PET-OMat-S (machine-learned potential) gives GaInP2 (space group P3m1) an E_f of -0.29 eV atom⁻¹. PBEsol gives trigonal WNb2 (space group P-3m1, #164) (constrained to the WMo2 lattice) a room-temperature resistivity of 6.0 μΩ cm. PBEsol gives tetragonal PdAuSn (space group I4/mmm, #139) a bulk modulus B of 129 GPa. PET-OMAD-S (machine-learned potential) gives NaCl-type cesium bromide a Poisson's ratio (Voigt–Reuss–Hill average) of 0.302, a polycrystalline longitudinal sound velocity of 2.259 km s⁻¹, a polycrystalline transverse sound velocity of 1.204 km s⁻¹ and a θD from elastic constants of 111.4 K. Measurements on CsBr (CsCl structure, Pm-3m) find a longitudinal speed of sound of 2.464 km/s (polycrystal, derived from elastic constants and density, VRH average). Measurements on CsBr (CsCl type, Pm-3m) find a transverse speed of sound of 1.408 km/s (single crystal, 298 K, Hill average of single-crystal constants, ultrasonic pulse) and a Debye temperature of 118 K (298 K, diffraction, X-ray Debye-Waller factors). Measurements on CsBr (Pm-3m) find a Poisson's ratio of 0.27 (isotropic value compiled from measured elastic data). RPBE predicts that tetragonal PdO (space group P42/mmc) (at 15 GPa) has a volume of 12.2 Å^3/atom. In the lab, PdO (P42/mmc) at ambient pressure shows a volume of 12.23 Å³/atom (diffraction). PBEsol predicts that cubic diamond (carbon) has an average κL at room temperature of 2361 W/m·K and a κl,avg (300 K, no isotope scattering) of 3267 W/m·K. In experiments on it, the thermal conductivity is 2000 W/(m K) (diamond). HSE06@PBE gives Ca3PCl3 (space group Pm-3m) (+3% biaxial strain in the (001) plane) a calculated energy band gap of 2.94 eV. r2SCAN gives fluorite-type strontium chloride (space group Fm-3m, #225) (uniaxial strain ∥ [111]: -4.5%) a volume of 28.2 Å^3/atom. In the lab, unstrained SrCl2 (Fm-3m) shows a volume of 28.23 Å³/atom (diffraction). PBE predicts that zircon-type YAsO4 (space group I41/amd) has a lowest zone-center optical phonon frequency (negative if imaginary) of 91.65 1/cm. PBE gives rutile tungsten dioxide (space group P42/mnm, #136) a density of states within about 0.4 eV of the Fermi energy of 0.283 states/eV per atom. PBEsol on HSE06 bands with spin–orbit coupling gives ScInN2 (space group R3m) a one-third of the trace of the electron mobility tensor at room temperature of 761.9 cm² V⁻¹ s⁻¹, an electron mobility (⊥ c, 300 K) of 825.8 cm² V⁻¹ s⁻¹, an electron mobility μe in the c direction at room temperature of 634.2 cm² V⁻¹ s⁻¹, an orientation-averaged mobility of holes at room temperature of 25.81 cm² V⁻¹ s⁻¹, a hole mobility within the (001) plane at room temperature of 36.24 cm² V⁻¹ s⁻¹ and a c-axis hole mobility at room temperature of 4.948 cm² V⁻¹ s⁻¹. EAM (force field) predicts that α-tantalum (+1.5% biaxial strain in (001), no Poisson relaxation) has a strain energy Es of 10.34 meV/atom and a direction-averaged in-plane stress σip (positive for tension) of 5.923 GPa. r2SCAN predicts that A15 Nb3Sn (space group Pm-3n) has a volume of 18.6 Å^3/atom. In the lab, it shows a volume of 18.64 Å³/atom (diffraction). PBEsol predicts that tetragonal Al2AsSb (space group P-4m2, #115) (-0.75% (001) biaxial strain) has an out-of-plane strain normal to (001) of 0.744 %. PBE gives tetragonal Hf2Ge (space group I4/mcm, #140) (-1.2% (001) biaxial strain) a strain energy Es of 5.263 meV/atom and a direction-averaged in-plane stress σip (positive for tension) of -3.590 GPa. GW (G0W0@PBE) gives zinc-blende ZnO a calculated direct gap Eg,dir of 1.813 eV. Measurements on it find a band gap of 3.27 eV (zinc blende). PET-OMat-S+D3(BJ) (machine-learned potential) gives tetragonal YGaN2 (space group P-4m2, #115) a C44 of 20.87 GPa, a Poisson's ratio (Voigt–Reuss–Hill average) of 0.382, a polycrystalline longitudinal sound velocity of 5.759 km s⁻¹, a polycrystalline transverse sound velocity of 2.513 km s⁻¹ and a θD from elastic constants of 345.6 K. PBE0@PBE predicts that rhombohedral Ge2STe (space group R3m, #160) (-0.5% (0001) biaxial strain) has a calculated energy band gap of 1.28 eV. SCAN gives rhombohedral HfSiC2 (space group R3m, #160) (+2.4% biaxial strain in (0001), no Poisson relaxation) (remark: doubtful) a hole eff. mass (directional harmonic avg.) of 1.065 m0. PBEsol predicts that orthorhombic NbMoSi4 (space group Cmmm, #65) has a calculated energy band gap of 0.00 eV. PET-OMAD-S (machine-learned potential) gives K4SeS (space group P4/mmm) a bulk modulus B of 18 GPa. PET-MAD-S 1.6 (machine-learned potential) predicts that A15 Ta3Sn has a volume of 18.4 Å^3/atom. As measured, it has a volume of 18.36 Å³/atom (diffraction). PBE predicts that cubic AlPb3 (space group Pm-3m, #221) (remark: doubtful) has a density of states within about 0.4 eV of the Fermi energy of 0.579 states/eV per atom, a shear modulus (VRH average) of 8.03 GPa, an E_VRH of 22.59 GPa, a Poisson's ratio (Voigt–Reuss–Hill average) of 0.408, a polycrystalline longitudinal sound velocity of 2.359 km s⁻¹ and a polycrystalline transverse sound velocity of 0.931 km s⁻¹. LDA gives orthorhombic ZrScCo4Si4 (space group Cmmm, #65) an E_f of -0.91 eV atom⁻¹. PBE0@PBE predicts that rock-salt SrS (space group Fm-3m) has a calculated energy band gap of 4.17 eV. In experiments on SrS (Fm-3m), the band gap is 4.1 eV. PBEsol predicts that cubic Na7LiO4 (space group P-43m, #215) has a calculated density of 2.381 g/cm3, an average nearest-neighbor distance of 2.333 Å, a lattice constant a of 5.448 Å, an average bond length from Li to its 4 closest atoms of 2.281 Å and an average bond length from Na to its 4 closest atoms of 2.371 Å. GW (G0W0@PBE) gives fluorite calcium fluoride (-1% (001) biaxial strain) a calculated energy band gap of 10.64 eV. Experimentally, unstrained CaF2 (Fm-3m) has a band gap of 12.0 eV (approximate value). PET-MAD-S 1.6 (machine-learned potential) gives trigonal TaNb2CN2 (space group P3m1, #156) (remark: without LO-TO splitting) a maximum zone-center phonon frequency (no LO-TO splitting) of 710 1/cm. WC predicts that double perovskite Cs2AgAsBr6 has a bulk modulus B of 30 GPa. PET-OMAD-S (machine-learned potential) gives rhombohedral CdZnTe2 (space group R3m, #160) a shear modulus (VRH average) of 18.14 GPa, an E_VRH of 47.59 GPa, a C11 of 68.46 GPa, a C12 of 28.61 GPa, a C13 of 26.31 GPa and a C33 of 79.73 GPa. r2SCAN gives cubic YB6 (yttrium hexaboride) (space group Pm-3m, #221) (+1.5% (001) biaxial strain) a density of states within about 0.2 eV of the Fermi energy of 0.121 states/eV per atom, a strain energy Es of 6.674 meV/atom and a direction-averaged in-plane stress σip (positive for tension) of 7.071 GPa. PBEsol gives tetragonal TaMo2 (space group I4/mmm, #139) (remark: without LO-TO splitting) a maximum zone-center phonon frequency (no LO-TO splitting) of 275 1/cm.